First-principles data

Task: estimate the r²SCAN+U result for CaFe2O4 [Pnma] (at 300 K).
Answer: lattice thermal conductivity 7.4 W/mK, monoisotopic lattice thermal conductivity 7.4 W/mK, lattice thermal conductivity including grain-boundary scattering (100 nm grains) 5.5 W/mK, lattice component of thermal diffusivity 2.4 mm²/s, CV per unit volume 3.06 MJ/(m³ K) and anharmonic phonon linewidth as a percentage of phonon frequency (weighted by heat capacity) 2.2

Q: What does DFT (r2SCAN) give for ErBi2O4I [P4/mmm] (at T = 600 K)?
A: The κL,a is 3.4 W/mK, the lattice thermal conductivity along [010] is 3.4 W/mK and the κph ∥ c is 0.74 W/mK.

Task: estimate the DFT (r2SCAN) result for dysprosium oxysulfate [C2/c] (at T = 300 K).
Answer: κL,a 2.6 W/mK, lattice thermal conductivity along [010] 5.3 W/mK and κph ∥ c 4.7 W/mK

Q: What does DFT (r2SCAN) give for scandium orthoaluminate [R-3] (at T = 600 K)?
A: The κL,a is 7.3 W/mK, the lattice thermal conductivity along [010] is 7.3 W/mK and the κph ∥ c is 7.4 W/mK.

Task: estimate the DFT (r2SCAN) result for TbInO3 [P63cm] (at 600 K).
Answer: lattice thermal conductivity 6.2 W/mK, monoisotopic lattice thermal conductivity 6.2 W/mK, lattice thermal conductivity including grain-boundary scattering (100 nm grains) 3.8 W/mK, lattice component of thermal diffusivity 2.2 mm²/s, CV per unit volume 2.77 MJ/(m³ K) and anharmonic phonon linewidth as a percentage of phonon frequency (weighted by heat capacity) 4.0

Q: What does r²SCAN+rVV10 give for CaMg2Bi2 [P-3m1] (at T = 300 K)?
A: The κL,a is 5.0 W/mK, the lattice thermal conductivity along [010] is 5.0 W/mK and the κph ∥ c is 5.1 W/mK.
Experiment gives it a thermal conductivity of 2.9 W/(m K) (polycrystal, 302 K, less the electrons' part).

Q: What does r²SCAN+U give for MnVSbO6 [Pbcn] (at T = 300 K)?
A: The lattice thermal conductivity is 7.6 W/mK, the monoisotopic lattice thermal conductivity is 7.6 W/mK, the lattice thermal conductivity including grain-boundary scattering (100 nm grains) is 5.1 W/mK, the lattice component of thermal diffusivity is 2.8 mm²/s, the CV per unit volume is 2.75 MJ/(m³ K) and the anharmonic phonon linewidth as a percentage of phonon frequency (weighted by heat capacity) is 1.3.

Q: What does r²SCAN+U give for NiIrF6 [R-3] (at 300 K)?
A: The κL,a is 9.5 W/mK, the lattice thermal conductivity along [010] is 9.5 W/mK and the κph ∥ c is 13 W/mK.